Simulation summary

When beta-cristobalite SiO2 in I-42d is calculated with r2SCAN meta-GGA (remark: without LO-TO splitting), the highest Γ-point phonon frequency is 1138 cm⁻¹. As measured, SiO2 (rutile (stishovite), P42/mnm) has a highest zone-centre phonon of 967 cm⁻¹ (Raman scattering).

We ran vdW-DF3-opt1 on InLaF6 in Fm-3m, #225 ((001) in-plane biaxial strain of -1%) (remark: without LO-TO splitting) and found that its highest Γ-point phonon frequency is 603 cm⁻¹.

We ran DFT (PBEsol) on Cu2O (cuprous oxide) in Pn-3m, #224 (-1.5% uniaxial strain parallel to [110]) (remark: without LO-TO splitting) and found that its highest Γ-point phonon frequency is 655 cm⁻¹. In the lab, unstrained Cu2O (cuprite, Pn-3m) shows a highest zone-centre phonon of 605 cm⁻¹ (single crystal, infrared reflectance with Kramers-Kronig transformation).

We ran DFT (PBEsol) on delafossite copper indium oxide in R-3m, #166 (+1.5% uniaxial strain parallel to [11-20]) (remark: without LO-TO splitting) and found that its highest Γ-point phonon frequency is 654 cm⁻¹. Experimentally, unstrained CuInO2 (3-layer polytype, R-3m) has a highest zone-centre phonon of 678 cm⁻¹ (powder, Raman).

We ran HSE03 on Sn3CdSe4 in P4/mmm, #123 (remark: without LO-TO splitting) and found that its highest Γ-point phonon frequency is 147 cm⁻¹.

We ran PBEsol+D3 on MgO2 (magnesium peroxide) in Cmcm, #63 (remark: without LO-TO splitting) and found that its highest Γ-point phonon frequency is 878 cm⁻¹.

When SrRbH2F in P4/mmm, #123 is calculated with CAM-B3LYP (remark: without LO-TO splitting), the highest Γ-point phonon frequency is 1101 cm⁻¹.

We ran PET-OMat-S (machine-learned potential) on Sn3AgAu4 in Pmm2, #25 (under uniaxial strain of +2% in the [001] direction, other dimensions fixed) (remark: without LO-TO splitting) and found that its highest Γ-point phonon frequency is 161 cm⁻¹.